First-principles data

Compound; Symmetry; Case; Functional; Volume [Å³ per atom]; lab value
orthorhombic Ge2HfO8Sn; Cmm2, #35; +1.5% biaxial strain in the (001) plane; MACE-MPA-0+D3(BJ) (machine-learned potential); 11.2; -
tetragonal Bi2GeTe4; I-4m2, #119; -; GGA-PBEsol; 32.4; Bi2GeTe4 (R-3m): volume 29.61 Å³/atom (diffraction)
rhombohedral cadmium zirconate; R3c, #161; +0.5% biaxial strain in the (10-10) plane; MACE-MPA-0+D3(BJ) (machine-learned potential); 13.3; -
monoclinic AlAs6Ga4In; Cm, #8; -; PBE+D3(BJ); 23.9; -
Hf3Nb2O10; I4/mmm; -; SCAN; 10.5; -
Sn2Si3Ge5; R3m; -; GFN1-xTB (tight binding); 25.1; -
tetragonal Br6Cs2InLi; I4/mmm, #139; -; GGA-PBEsol; 32.2; -
tetragonal Al3AsP2; I-4m2, #119; -; GGA-PBEsol; 21.2; -